DFT results

Compound & Space group & Theory & Volume per atom [Å³/atom] & expt. \\
\hline
rutile GeO2 & P42/mnm & MACE-MPA-0 (machine-learned potential) & 9.7 & volume 9.21 Å³/atom (diffraction) \\